formula, space group, system, theory, result, measured
Mg1 S1 Te4 Zn4, "I-4m2, #119", -, hybrid DFT (HSE06), lattice constant a 4.284 Å; lattice constant c 30.33 Å; density 4.941 g/cm³; mean distance to the nearest neighbour 2.598 Å; shortest distance from Zn to its first shell of neighbours 2.450 Å; longest distance from Zn to its first shell of neighbours 2.649 Å, -
thionyl chloride, "P21/c, #14", -, HSE06+D3, lattice constant a 9.087 Å; lattice constant b 5.944 Å; lattice constant c 7.863 Å; density 1.888 g/cm³; mean distance to the nearest neighbour 1.744 Å; β of the conventional cell 99.74 °, -
Au2Pb3, P63/mmc, +0.5% biaxial strain in the (0001) plane, DFT (r2SCAN), lattice constant a 4.778 Å; lattice constant c 13.72 Å; density 12.43 g/cm³; mean distance to the nearest neighbour 2.934 Å; shortest distance from Au to its first shell of neighbours 2.854 Å; longest distance from Au to its first shell of neighbours 3.106 Å, -
CsCl-type neptunium monotelluride, -, -, DFT (PBEsol), lattice constant a 3.685 Å; density 12.10 g/cm³; mean distance to the nearest neighbour 3.192 Å, -
SnSi4CGe4, I-4m2, -, DFT (r2SCAN), lattice constant a 3.815 Å; lattice constant c 27.43 Å; density 4.439 g/cm³; mean distance to the nearest neighbour 2.313 Å; shortest distance from Sn to its first shell of neighbours 2.560 Å; longest distance from Sn to its first shell of neighbours 2.560 Å, -
MgSc4Ag2Zn, R-3m, -, DFT (r2SCAN), lattice constant a 4.857 Å; lattice constant c 23.82 Å; density 4.968 g/cm³; mean distance to the nearest neighbour 2.886 Å, -
Al2 Cu1 Ir2 Ni1, "P4mm, #99", under uniaxial strain of -3.6% in the [110] direction, DFT (r2SCAN), lattice constant a 2.920 Å; lattice constant c 17.64 Å; density 12.39 g/cm³; mean distance to the nearest neighbour 2.473 Å; shortest distance from Ni to its first shell of neighbours 2.403 Å; longest distance from Ni to its first shell of neighbours 2.920 Å, -
Ca1 Ge2 Mn2 Sc1, "P-3m1, #164", moments aligned in the same direction, DFT (PBEsol), lattice constant a 4.314 Å; lattice constant c 6.837 Å; density 5.125 g/cm³; mean distance to the nearest neighbour 2.659 Å, -
Ge1 Pd1 S3, "C2/m, #12", -, r²SCAN+rVV10, lattice constant a 14.17 Å; lattice constant b 3.462 Å; lattice constant c 9.098 Å; density 4.282 g/cm³; mean distance to the nearest neighbour 2.252 Å; β of the conventional cell 106.9 °, "a = 14.217, b = 3.453, c = 9.079 Å (cell quoted from ICSD entry 408505, on the paper's own axes); Ge1 Pd1 S3 (monoclinic): density = 4.298 g/cm³ (X-ray density)"
phi-AgIn2, -, -, DFT (r2SCAN), lattice constant a 6.895 Å; lattice constant c 5.657 Å; density 8.336 g/cm³; mean distance to the nearest neighbour 2.921 Å, "a = 6.883, c = 5.615 Å (CuAl2 type)"
MgNi2Te3, P6322, -1.6% biaxial strain in the (0001) plane, DFT (r2SCAN), lattice constant a 6.988 Å; lattice constant c 5.870 Å; density 7.017 g/cm³; mean distance to the nearest neighbour 2.713 Å; shortest distance from Te to its first shell of neighbours 2.673 Å; longest distance from Te to its first shell of neighbours 2.795 Å, -
C2 N2 S1, "Pbca, #61", -, r²SCAN+D3(BJ), lattice constant a 6.563 Å; lattice constant b 12.25 Å; lattice constant c 8.427 Å; density 1.649 g/cm³; mean distance to the nearest neighbour 1.264 Å; shortest distance from N to its first shell of neighbours 1.157 Å, "a = 6.87, b = 12.84, c = 8.56 Å (diffraction, on the paper's own axes)"